Simulation summary

Q: What does DFT (r2SCAN) give for Mg2Ni6B (P4/mmm, tetragonal)?
A: The mass density is 6.75 g/cm^3, the energy relative to the most stable decomposition products is 37 meV/atom, the cohesive energy of the solid is 4.37 eV per atom and the DOS at the Fermi level is 0.72 per eV per atom.

Q: What does DFT-PBE give for corundum-type gallium sesquioxide?
A: The enthalpy of formation is -1.79 eV per atom.
As measured, Ga2O3 (C2/m) has a formation enthalpy of -1083.5 kJ/mol, or -2.2459 eV/atom (298 K).

Q: What does DFT (r2SCAN) give for Ni3In2S2 (P-3m1, trigonal) (NSP calculation)?
A: The average volume per atom is 18.3 Å³ per atom.

Task: estimate the DFT (r2SCAN) result for UTc3C (Pm-3m, cubic).
Answer: mass density 12.63 g/cm^3, energy relative to the most stable decomposition products -49 meV/atom, cohesive energy of the solid 6.59 eV per atom and DOS at the Fermi level 0.51 per eV per atom

Task: estimate the hybrid DFT (HSE06) result for Mg2Cd2SeS3 (P-4m2).
Answer: calculated lowest direct bandgap 2.65 eV

Q: What does r2SCAN+rVV10 give for TlPdBr3 (Pbam, orthorhombic)?
A: The average volume per atom is 27.4 Å³ per atom.

Q: What does r2SCAN+rVV10 give for Lu2Sc3Pd5Bi5 (I-4m2, tetragonal)?
A: The enthalpy of formation is -0.93 eV per atom.

Q: What does DD-RSH-CAM with spin-orbit coupling give for Ba2ScAlTe5 (Cmc21)?
A: The calculated E_gap is 1.67 eV.

Task: estimate the DFT (r2SCAN) result for caesium hydride (I4_1/amd, tetragonal).
Answer: average volume per atom 32.0 Å³ per atom
In the lab, CsH (Fm-3m) shows a volume of 32.40 Å³/atom (diffraction).

Q: What does DFT (r2SCAN) give for Nb3Mn2Ge3O (P6_3/mcm, hexagonal)?
A: The largest atom-resolved magnetic moment is 3.26 Bohr magnetons, the magnetization is 0.00 T, the abs((N_↑ − N_↓)/(N_↑ + N_↓)) at EF is 0.0 % and the ferromagnetic stabilization energy relative to the lowest competing magnetic order is -6.2 meV per magnetic atom.

Q: What does r2SCAN+rVV10 give for Cs2CuAsSe4 (Fddd, orthorhombic)?
A: The enthalpy of formation is -0.72 eV per atom.

Task: estimate the r2SCAN+rVV10 result for KAg3HgS3 (P-6c2, hexagonal).
Answer: enthalpy of formation -0.39 eV per atom

Q: What does DFT (r2SCAN) give for AcMn7O12 (Im-3, cubic)?
A: The average volume per atom is 10.5 Å³ per atom.

Q: What does DFT (r2SCAN) give for MnTaAsO2 (Cmcm, orthorhombic)?
A: The largest atom-resolved magnetic moment is 3.71 Bohr magnetons, the magnetization is 0.00 T, the abs((N_↑ − N_↓)/(N_↑ + N_↓)) at EF is 0.0 % and the ferromagnetic stabilization energy relative to the lowest competing magnetic order is -513 meV per magnetic atom.

Q: What does a learned potential, on a structure that the potential relaxed and DFT didn't give for MgH10SO8 (P1, triclinic)?
A: The V_MLIP (MLIP-relaxed geometry, not DFT-relaxed) is 8.88 Å³ per atom.

Task: estimate the DFT-PBE result for MoCr2Si6 (I4/mmm, tetragonal) (NSP calculation).
Answer: mass density 5.43 g/cm^3, cohesive energy of the solid 5.05 eV per atom and DOS at the Fermi level 0.09 per eV per atom